Computed values

r²SCAN with the coupling to phonons gives La2Cu2Cd intermetallic [No. 65] an electronic heat capacity coefficient calculated with r2SCAN, after any correction for spin-orbit interaction of 15.91 mJ/(mol K²).
In experiments on AgAlS2 (I-42d), the band gap is 3.19 eV (single crystal, 300 K, thermoreflectance). HSE06 hybrid DFT predicts that silver aluminum sulfide [No. 156] has a calculated minimum direct band gap of 2.94 eV.
HSE06 hybrid DFT predicts that sodium triniobate [No. 14] has a formation energy of -2.7 eV atom⁻¹.
HSE06 hybrid DFT predicts that Cu2CdSiSeS3 [No. 8] has a formation energy of -0.6 eV atom⁻¹.
Measurements on KNb3O8 (Cmcm) find a volume of 14.91 Å³/atom (diffraction). HSE06 hybrid DFT gives potassium triniobate [No. 14] an atomic volume of 13 Å3/atom.
When GaCl2 (Pnna) is measured, the volume is 27.92 Å³/atom (diffraction). HSE06+D3 gives GaCl2 [Pnna] an atomic volume of 27 Å3/atom.
r²SCAN+rVV10 predicts that calcium platinum germanide (CaPt3Ge) [No. 129] has a transport spin polarisation Pt (negative for minority spin) of 0.00 %, a Fermi velocity (RMS average) of 5.30 10⁵ m/s, a minimum plasma energy ħω_p over all directions of 2.61 eV, a ρλ product of 29.7 10⁻¹⁶ Ω m², a resistivity × electron MFP, best axis of 20.0 10⁻¹⁶ Ω m² and a ρλ along the worst axis of 39.3 10⁻¹⁶ Ω m².
As measured, LiSr4B3N6 (Im-3m) has a density of 3.797 g/cm³ (cubic, X-ray density). r²SCAN+rVV10 gives LiSr4B3N6 [No. 229] a calculated density of 3.86 g/cc, a ΔE vs. competing phases of -42 meV per atom and a cohesive energy Ec of 5.40 eV atom⁻¹.
r2SCAN meta-GGA predicts that the (10-10) face of indium zirconium nitride (InZr3N2) [No. 194] has a work function φ of 3.4 eV.
r2SCAN meta-GGA gives Ca2CuNiN2 [Pmmm] a line resistivity at 8 nm linewidth and 300 K (square cross-section, r2SCAN with any spin-orbit coupling correction) of 3.7 uOhm cm, a r2SCAN Drude scattering time τ of electrons at 300 K, including any SOC correction of 120.1 fs, an electrical resistivity due to phonon scattering at 77 K in the Ziman approximation, using r2SCAN with any correction for spin-orbit interaction of 0.30 uOhm cm, a plasma frequency (r2SCAN, with any SOC correction) of 3.24 eV, a d ln ρe-ph/dT at T = 300 K (r2SCAN, SOC-corrected where applicable) of 0.451 % per K and a resistivity anisotropy ρ_max/ρ_min (r2SCAN, with any spin-orbit correction) of 106.99.
r2SCAN meta-GGA predicts that Nd3PS2 [No. 71] has a K0 of 88 GPa.
Boltzmann equation in r²SCAN+rVV10 predicts that MgHg2Te3 [Imm2] (temperature: 300) has an isotropically averaged lattice contribution to the thermal conductivity at 300 K (vdW-corrected r2SCAN) of 0.63 W/(m·K), a r2SCAN BTE phonon thermal conductivity κph in the direction of poorest heat conduction at 300 K of 0.49 W/(m·K), a r2SCAN Boltzmann-transport lattice thermal conductivity anisotropy (highest/lowest direction) at 300 K of 1.51, a mean relative spectral width of the phonon modes at 300 K from Boltzmann transport theory at the r²SCAN level of 7.30 % and an off-diagonal share of the lattice thermal conductivity at 300 K from r2SCAN Boltzmann transport of 14.00 %.